First-principles data

1. CuPt (P4/mmm, no. 123): vdW-DF2 volume 15.4 Å3/atom
2. T′-Sm2CuO4 (I4/mmm): PBEsol ρ_calc 8.085 g/cm^3, mean NN distance 2.134 Å, lattice parameter a 3.869 Å, c lattice constant 11.75 Å, average nearest-neighbor distance at the 8-coordinate Sm site 2.438 Å; vs experiment: a = 3.914, c = 11.973 Å (298 K, powder XRD)
3. lithium hydroxide (LiOH) (P4/nmm, no. 129): r2SCAN+D4 calculated direct gap Eg,dir 5.006 eV
4. SnPbSeTe (P4/mmm, no. 123), -1.5% strain applied along the [001] axis: LDA energy relative to the unstrained structure 3.183 meV per atom, axial stress under uniaxial loading (tensile positive) -2.377 GPa
5. chalcopyrite copper aluminum ditelluride, -1.2% strain applied along the [110] axis: PBE volume 27.9 Å3/atom
6. MnZnPBr (R3m, no. 160): rev-vdW-DF2 (remark: doubtful) D(E) averaged from about 0.2 eV below to about 0.2 eV above EF 0.185 states/eV per atom, degree of spin polarisation around EF -26.46 %
7. TaNb₂C₃ (Amm2, no. 38): PET-OMat-S (machine-learned potential) bulk modulus K 267 GPa
8. TaNbMo₂ (P2/m, no. 10), +3.6% strain applied along the [100] axis: PBE D(E) averaged from about 0.2 eV below to about 0.2 eV above EF 0.655 states/eV per atom, mean Fermi velocity ⟨vF⟩ 6.133 10⁵ m/s
9. rubidium dichromate (Rb₂Cr₂O₇) (C2/c, no. 15), +1.5% strain applied along the [010] axis: LDA longest Rb–neighbour distance in the first coordination sphere 3.037 Å, avg. transverse strain εT -0.200 %
10. Sn₃Ge₅ (P3m1, no. 156), -1% strain applied along the [11̄00] axis: PBE volume 28.2 Å3/atom
11. FeIr₂Ni₄Ge (P4/mmm, no. 123): MACE-MPA-0 (machine-learned potential) elastic stiffness constant C44 124.2 GPa
12. LuCoSi₃ (Cmmm, no. 65): PBE largest atomic spin magnetic moment 0.000 Bohr magnetons
13. Au₂Cu₂In₃Sn (Pmm2, no. 25), biaxially strained by +2% in the (010) plane: r2SCAN average of the two in-plane principal stresses (tension taken as positive) 0.521 GPa
14. Sc₅AlN₆ (C2/m, no. 12), -1% strain applied along the [100] axis: PBE volume 10.9 Å3/atom
15. aluminum nitride (AlN), biaxially strained by +3% in the (0001) plane: SevenNet-0 (machine-learned potential) volume 11.0 Å3/atom; vs experiment: unstrained AlN (P63mc): volume 10.43 Å³/atom (diffraction)
16. CdZnO₂ (P3m1, no. 156), biaxially strained by -2.4% in the (0001) plane: PET-OMAD-S (machine-learned potential) energy relative to the unstrained structure 6.890 meV per atom, average of the two in-plane principal stresses (tension taken as positive) -3.303 GPa
17. GaAlPSb (P3m1, no. 156): PBE+D3 (remark: without LO-TO splitting) highest phonon wavenumber at q = 0 (without LO–TO splitting) 377 cm^-1
18. Ta3NbC4 (Pmmm): LDA volume 10.8 Å3/atom
19. InGa₃P₄ (R3m, no. 160), -2.4% strain applied along the [11̄00] axis: LDA hole effective mass (harmonic mean over directions) 0.221 m0, energy relative to the unstrained structure 4.795 meV per atom, axial stress under uniaxial loading (tensile positive) -3.043 GPa
20. Ta₂NbMoC₄ (R3m, no. 160): PET-OMat-S (machine-learned potential) (remark: without LO-TO splitting) highest phonon wavenumber at q = 0 (without LO–TO splitting) 650 cm^-1
21. WSSe (Pm, no. 6), biaxially strained by -1.2% in the (001) plane: PBE+D3(BJ) volume 18.3 Å3/atom
22. TiW2NbO8 (P2/m): PBE D(E) averaged from about 0.4 eV below to about 0.4 eV above EF 0.486 states/eV per atom
23. Mo4SeS7 (Cm): GFN1-xTB (tight binding) (remark: doubtful: it relaxed to a cell whose proportions differ from the given one's by over 8%) me* 0.82 m0
24. NiOCl, sheet: LDA work function φ 6.10 eV
25. CuFeOS (P3m1, no. 156): PBE (remark: not the ground state) ρ_calc 4.731 g/cm^3, mean NN distance 2.082 Å, lattice parameter a 3.425 Å, c lattice constant 5.787 Å, average nearest-neighbor distance at the 4-coordinate S site 2.238 Å
26. WPt3 (I4/mmm), -1.5% biaxial strain in the (001) plane: EAM (force field) volume 15.8 Å3/atom
27. Hf2SnPtS8 (P2/m): PET-OMAD-S+D3(BJ) (machine-learned potential) shear modulus (VRH average) 32.02 GPa, isotropic Young's modulus in the Voigt–Reuss–Hill (VRH) scheme 78.82 GPa, VRH Poisson's ratio 0.231
28. Au₃Ag₂Cu₂Al₂ (P3m1, no. 156): PBEsol lattice parameter a 4.398 Å, c lattice constant 8.233 Å, ρ_calc 11.89 g/cm^3, mean NN distance 2.634 Å
29. Li₄Hg₂SiGeO₈ (Pm, no. 6): r2SCAN calculated energy band gap 1.84 eV
30. zinc selenide (ZnSe), keeping the MnSe lattice: PBEsol (remark: without LO-TO splitting) highest phonon wavenumber at q = 0 (without LO–TO splitting) 177 cm^-1; vs experiment: unstrained ZnSe (zinc blende, F-43m): highest zone-centre phonon 205 cm⁻¹ (powder, 300 K, Raman scattering)
31. Zr₃N₂O₃ (Cmc2₁, no. 36): PBEsol formation enthalpy -2.68 eV/atom
32. Eu7Tl3C2 (Cmmm): PBE+U volume 30.3 Å3/atom